Computed values

Task: estimate the rev-vdW-DF2 result for Mo(HBr)(NH)Br3 adsorbed on Mo/N-terminated β-Mo2N(001).
Answer: adsorbate N–H bond length 1.03 Å

Q: What does ωB97M-V//ωB97X-D3(BJ) give for the gas-phase dissociation SiH3(CH2Ph) → SiH2(CH2Ph) + H (remark: not checked against measurements)?
A: The bond dissociation energy D_0 is 3.94 eV.

Task: estimate the CCSD(T)//ωB97X-D3(BJ) result for the gas-phase dissociative electron attachment e⁻ + WOF4 → WOF3 + F⁻ (remark: not checked against measurements).
Answer: 0 K thermochemical threshold energy 2.20 eV

Task: estimate the DFT-r2SCAN result for an O atom (bonded to 3 In; to 4 In without the defect; 2.85 Å from the defect) at an O vacancy (charge +2; the missing O was bonded to 2 In and 2 Zn; nearest metals Zn at 1.8 Å, In at 2.3 Å, Zn at 2.9 Å, In at 2.9 Å and Zn at 3.2 Å) in In-Ga-Zn oxide (amorphous, 2:1:2 metal atomic ratio) (remark: not checked against measurements; a learned potential made the glass; without the cell's charged background, about 0.2 eV higher per unit of positive charge; with the core hole its sign may differ).
Answer: initial-state O 1s binding energy relative to the average for oxygen in the defect-free film -0.14 eV and O 1s binding energy shift without final-state effects, relative to the same atom in the absence of the defect 0.15 eV

Task: estimate the DFT-HSE06 result for N_O + H near the a-Al2O3/bixbyite-In2O3(001) interface (distance to interface 1: 0.1 Å, bixbyite In2O3 side) (remark: one site in one model; the passivant doesn't stay bonded at the defect).
Answer: total spin magnetisation in charge state +2 0.00 Bohr magnetons

Q: What does r²SCAN+rVV10//rev-vdW-DF2 give for CH3C(CH)NCHCHNC(CH3)CH3* → CH3C(CH)NCHCHNC(CH2)CH3* + H* on Al/Ni-terminated NiAl(110) (remark: not checked against measurements)?
A: The surface reaction energy ΔE, each adsorbate in its own cell is 0.07 eV.

Q: What does PBE0-D3(BJ)//ωB97X-D3(BJ) give for the gas-phase dissociation RuBr2(CO)4 → RuBr2(CO)3 + CO (remark: not checked against measurements)?
A: The bond dissociation energy D_0 is 1.27 eV.

Q: What does PBEsol on r²SCAN geometries give for the model's only Mo atom bonded to six Mo and two O in the electrode in a stack of monoclinic HfO2(010) between Mo(110) electrodes (remark: atoms' shifts narrowly missed their lab check; one small model of the interface)?
A: The initial-state Mo 3d core-level shift relative to the average line inside the electrode is 0.17 eV.

Q: What does ωB97M-V//r²SCAN+rVV10 give for Ti(NMe2)4 adsorbed on bare AlN(10-10) (adsorbed without dissociation, 0.59/nm²) (remark: not checked against measurements; partly dissociated, with a bond stretched by over 18%)?
A: The binding energy to the surface (negative if bound) is -4.99 eV.

Q: What does rev-vdW-DF2//r²SCAN+rVV10 give for the reaction [C2H3O2]* + Hf(OiPr)4 → OiPr* + [C2H3O2]Hf(OiPr)3 (Hf(OiPr)4 = tetraisopropoxohafnium) at a full inhibitor layer of acetic acid (bound by AcOH + NH2* → C2H3O2* + NH3; 4.3 per nm²), less one molecule per cell, on amorphous Si3N4 with 4.3 NH2 and 4.3 NH per nm² (1.16 nm² cell) (remark: not checked against measurements; from a constrained structure, not a true saddle; its edge-sharing tetrahedra may be unusually reactive; one patch of a glass that a learned potential made; the slab has a lower form)?
A: The transition-state energy referenced to the reactants at infinite separation is 0.85 eV.

Task: estimate the rev-vdW-DF2//r²SCAN+rVV10 result for the etch step (*Ge)SiCl3 + *Ge-Cl → *Ge-*Ge + SiCl4(g), where the two that stay were already bonded before the step (SiCl4 leaving, with a neighbour's Cl; once the site has reacted with 2 HCl) on (2×1)-reconstructed Si0.5Ge0.5(100) surface with each dimer atom terminated by one chlorine atom (scission of the 2.43 Å bond at the Si with starting bonds Si-Cl 2.03, 2.03, 2.04 Å and Si-Ge 2.43 Å, in-plane cell area 1.22 nm²) (remark: r2SCAN+rVV10 missed its lab check on desorption; a better way to the gas may need less; includes the strain of a crowded layer; may include the relief of strain in an etched pit; one random arrangement of the alloy).
Answer: desorption energy E_des of the volatile product 0.53 eV

Q: What does CCSD(T)//ωB97X-D3(BJ) give for the gas-phase dissociation MnMe2 → MnMe + CH3 (remark: not checked against measurements; a ground state's spin is unsure)?
A: The bond dissociation energy D_0 is 2.76 eV.

Q: What does HSE06 on r²SCAN geometries give for an O atom (bonded to 3 In and 1 Ga at 1.93 to 2.58 Å) in amorphous In-Ga-Zn oxide (In:Ga:Zn = 3:1:2) (defect-free, quenched sample 6) (remark: such values missed their lab check; a learned potential made the glass; the sign means little, as η is near 1)?
A: The ¹⁷O quadrupole coupling constant (C_Q) is -2.76 MHz.

Task: estimate the ωB97M-V//ωB97X-D3(BJ) result for gaseous AgCl (name: silver monochloride).
Answer: vertical ionization potential 9.95 eV

Task: estimate the ωB97M-V//ωB97X-D3(BJ) result for gaseous NbH2⁻ (quintet, anion of: niobium dihydride) (remark: the triplet is spin-contaminated, so the true gap may differ much).
Answer: electronic energy of the S = 1 state relative to the S = 2 state 0.35 eV

Q: What does HSE06 on r²SCAN+rVV10 geometries give for monoclinic P21/c HfO2 with 6.25% cation-site Er doping and 1.56% of O sites vacant for charge compensation (coherent with the (111) plane of the polar phase at 0% biaxial strain, in its own most stable orientation, one SQS supercell (Hf30Er2O63)) (remark: not checked against measurements; the monoclinic phase is strongly distorted; 4f levels left out)?
A: The calculated energy band gap (counting any defect levels) is 5.51 eV.

Task: estimate the DFT-r2SCAN result for S substituting for Al at the coincidence interface of Al-terminated θ-CuAl2(001) with TiN(001) (one impurity atom per 0.72 nm², near-coincidence match of 1:4 surface cells, in-plane rotation 0°, misfit accommodated by straining TiN 0.3% and 0.3%) (remark: not checked against measurements; an idealized interface, with no sites tried inside the TiN).
Answer: ΔEFS of a substitutional solute, bulk CuAl2 site to CuAl2 fracture surface (negative if bound) -2.03 eV

Q: What does DFT-HSE06 give for a stack of SiO2 on Si3N4 (the stack's interface 1) (remark: one small model of the interface; this method missed its lab check)?
A: The valence band offset, EV(a-Si3N4) − EV(a-SiO2) is 2.42 eV and the conduction band offset, EC(a-SiO2) − EC(a-Si3N4) is 0.61 eV.

Q: What does harmonic transition-state theory on optB88-vdW//rev-vdW-DF2 give for the reaction Al(acac)(CH3)* → Al(CH3)* + acac* on Ru(10-15) (acac: acetylacetonate) (remark: the same calculation in rev-vdW-DF2 missed its lab check on barriers; the saddle is mainly another motion than the bond's breaking)?
A: The log10 of the forward rate constant in s⁻¹ at 200 °C is 4.1, the log10 of the forward rate constant in s⁻¹ at 300 °C is 6.0, the log10 of the forward rate constant in s⁻¹ at 400 °C is 7.3 and the log10 of the backward rate constant in site⁻¹ s⁻¹ at 300 °C and unit coverages is 4.6.

Q: What does r²SCAN+rVV10 give for gallium-doped wurtzite Al0.75Sc0.25N (8.33% of cation sites) ((0001) thin film, in-plane biaxial strain +3%, one Al32Sc12Ga4N48 quasirandom supercell, homogeneous ferroelectric switching along the path through the planar h-BN-like configuration)?
A: The half of the polarisation reversal 2P_s along the c-axis is 98.7 μC/cm2, the mean displacement of the anion sublattice relative to the cation sublattice is 0.918 Å and the effective charge of an anion over its travel is -3.11 e.

Task: estimate the B2GP-PLYP-D3(BJ)//ωB97X-D3(BJ) result for gaseous RhCl(OH) (name: chloro(hydroxo)rhodium) (remark: the doublet is spin-contaminated, so the true gap may differ much).
Answer: ΔEel(quartet → doublet) 0.37 eV

Q: What does r²SCAN-D4/SMD//B3LYP-D4 with 12 explicit outer waters give for the dissociation of [Cu(C6H5N3)(H2O)2]⁺ into [Cu(C6H4N3)(H2O)], H2O and H⁺ in water (ligand, in any protonation state: benzotriazole) (remark: the same calculation in ωB97M-V/SMD missed its lab check; the method's mean absolute error on like measurements is 2.6 log units)?
A: The dissociation constant (pKa, 25 °C) is 2.2.

Q: What does rev-vdW-DF2 give for pyridine adsorbed on bare TiN(100) (adsorbed without dissociation, 0.86/nm²) (remark: the same calculation in r2SCAN+rVV10 missed its lab check)?
A: The binding energy to the surface (negative if bound) is -0.93 eV.

Task: estimate the r²SCAN-D4//ωB97X-D3(BJ) result for the gas-phase dissociative ionization e⁻ + MoOCl(NH2) → MoO(NH2)⁺ + Cl + 2 e⁻ (remark: not checked against measurements; a ground state's spin is unsure).
Answer: 0 K thermochemical threshold energy 12.18 eV

Q: What does DFT-HSE06 give for Sb_ad on free-standing ML 2H-MoS2?
A: The charge state with the lowest formation energy at midgap EF is 0.00 e, the highest accessible stable charge state q is 1 e and the most negative stable charge state is 0.00 e.

Q: What does B2GP-PLYP-D3(BJ)//ωB97X-D3(BJ) give for the O⁻ + HfI⁺ ion-pair channel of gas-phase HfOI under electron impact (remark: not checked against measurements)?
A: The 0 K thermochemical threshold energy is 13.21 eV.

Q: What does transition-state theory on RPBE with r²SCAN+rVV10's prefactor give for a lone Ru adatom on the Ga-alloyed Cu(100) surface, with Ga in 25% of top-layer sites (remark: not checked against measurements; the added element's arrangement is assumed; the prefactor is assumed, and may be tenfold off)?
A: The single-path rate of place exchange between adatom and surface atom at 25 °C is 350000 s⁻¹, the single-path rate of place exchange between adatom and surface atom at 100 °C is 9e+06 s⁻¹, the single-path rate of place exchange between adatom and surface atom at 250 °C is 3.6e+08 s⁻¹ and the single-path rate of place exchange between adatom and surface atom at 400 °C is 2.8e+09 s⁻¹.

Task: estimate the RPBE result for MoPt2 (No. 71) (remark: the lattice has imaginary phonons at 295 K in one or more functionals).
Answer: cell length a 2.794 Å, b-axis length 3.9914 Å and unit-cell edge length c 8.4025 Å
As measured, it has a = 2.748, b = 3.915, c = 8.238 Å (diffraction, on the paper's own axes).

Task: estimate the DFT-r2SCAN result for Si-site Ge in NbSi2 (No. 180) (remark: not checked against measurements).
Answer: defect formation energy relative to the lowest-energy Ge site at the Nb-rich limit where a native defect becomes spontaneous 0.00 eV, defect formation energy relative to the lowest-energy Ge site at the Si-rich limit where a native defect becomes spontaneous 0.00 eV and relative formation energy of Ge (most stable site = 0) at chemical potentials midway between the two limits 0.00 eV

Task: estimate the r²SCAN+rVV10 result for wurtzite AlN with Ca on 8.33% of the cation sites and Zr on 8.33% of the cation sites (stress-free, one quasi-random Al40Ca4Zr4N48 cell).
Answer: average Bader charge of Al 2.49 e, average Bader charge of Ca 1.43 e, average Bader charge of Zr 2.30 e and average Bader charge of N -2.39 e

Q: What does DFT-r2SCAN give for Be on Al's site in α-Al2O3 (R-3c) (in its lowest form at each charge) (remark: the supercell may bias an open shell's anisotropy; not checked against measurements)?
A: The strain derivative of the defect formation energy, dE_f/dε, for biaxial tension in the (001) plane, q = +1, EF at the VBM is 127 meV/%, the strain derivative of the defect formation energy for uniaxial stress along [100] (tensile strain positive), charge state +1, EF at the VBM, minimum over defect orientations is 39 meV/% and the maximum strain derivative of the defect formation energy over orientations, uniaxial tension along [100], charge state +1, Fermi level at the VBM is 51 meV/%.

Task: estimate the r²SCAN+rVV10 result for a two-dimensional GeS monolayer with the SnS-type lattice (subjected to -2% biaxial strain, after structural optimization of a polar input geometry) (remark: not checked against measurements).
Answer: 2D stress in the armchair direction (tensile positive) -0.89 N/m and normal component of the 2D stress tensor along zigzag (tension-positive convention) -1.64 N/m